Formula  Space group  Case  Theory  Remark  Result  experiment
Mn3FeAl6  Amm2, #38  -  PET-OMat-S (machine-learned potential)  -  K0 117 GPa  -
CaHgF4  P4/mmm, #123  -  LDA  -  cell volume per atom 13.2 Å³/atom  -
CuAuSn  I4/mmm  -  PBEsol  without LO-TO splitting  highest-frequency Γ mode without LO–TO splitting 183 cm⁻¹  -
HfZrCS  P6_3mc, #186  -  PBEsol  -  enthalpy of formation -1.48 eV/atom  -
MgZn3Se3Te  P3m1  -  PET-MAD-S 1.6 (machine-learned potential)  -  K0 53 GPa  -
L12 Ni3Fe  Pm-3m, #221  -  HSE06  -  cell volume per atom 11.3 Å³/atom  volume 11.14 Å³/atom (diffraction)
CaGa2Se4  P-42m, #111  -  PBEsol  -  cell volume per atom 28.3 Å³/atom  CaGa2Se4 (Fddd): volume 25.00 Å³/atom (diffraction)
K2SnHfSe4  P2/m, #10  -  r2SCAN  -  mean interatomic distance between selenium and its 6 nearest neighbouring atoms 3.071 angstrom  -
Mg6LaSc  P4/mmm, #123  -  r2SCAN-L  -  enthalpy of formation -0.08 eV/atom  -
ordered In0.5Al0.5P0.25As0.75  P3m1, #156  +2.4% biaxial strain in the (10-10) plane, other dimensions held  HSE06  -  calculated minimum direct band gap 1.112 eV; elastic strain energy 14.21 meV/atom; mean in-plane stress (negative in compression) 3.616 GPa  -
YTaAl4  F-43m  -  SCAN  -  average DOS within approximately ±0.2 eV of the Fermi level 0.280 states/eV per atom  -
Rb2P3N3  Fmmm  -  LDA  doubtful: it relaxed to a cell whose proportions differ from the given one's by over 8%  maximum phonon frequency at Γ (simulation cell) 1387 cm⁻¹; excess enthalpy over a mechanical mixture of I4/mcm RbN3 and I4/mcm RbP3 104.4 meV/atom  -
Ga3BP4  P-4m2, #115  -  MACE-MPA-0 (machine-learned potential)  -  K0 88 GPa  -
SrRu2GeAs  I4mm  -  r2SCAN+SOC  -  cell volume per atom 19.2 Å³/atom  -
Sr2CAs2BrI  Cm  -  TASK  -  calculated energy band gap 1.81 eV  -
Na2CaSnBr6  R3, #146  -  r2SCAN  -  calculated energy band gap 3.77 eV  -
ordered Mg0.4Hg0.6Se0.6Te0.4  R3m, #160  +1.5% biaxial strain in the (0001) plane  r2SCAN  -  cell length a 4.512 angstrom; lattice parameter c 53.19 angstrom; density ρ 6.069 g/cm^3; mean nearest-neighbor separation 2.678 angstrom; minimum distance from Se to its nearest neighbors 2.572 angstrom; maximum first-shell bond length around selenium 2.728 angstrom  -
Cs2MgH4  I4/mmm, #139  -1.2% biaxial strain in the (100) plane  PBEsol  -  elastic strain energy 0.653 meV/atom; mean in-plane stress (negative in compression) -0.480 GPa  -
Na2LiS3  Cm  -  PBEsol  without LO-TO splitting  highest-frequency Γ mode without LO–TO splitting 454 cm⁻¹  -
MgPbCdZnTe4  P2/m, #10  -  LAK  doubtful: the gap is so narrow that the bands may be crossed or inverted  calculated minimum direct band gap 0.850 eV  -
Sr3Ta2O8  R-3m, #166  on the lattice of Ba3Ta2O8  LDA  -  calculated minimum direct band gap 3.655 eV  -
Mo2PtCu  Pmm2  -  PBEsol  -  enthalpy of formation -0.07 eV/atom  -
Zr6Ti4MgAg  I4/mmm, #139  -  WC  -  calculated energy band gap 0.00 eV  -
Ga3PAs2  I-4m2  -  r2SCAN  -  cell volume per atom 21.9 Å³/atom  -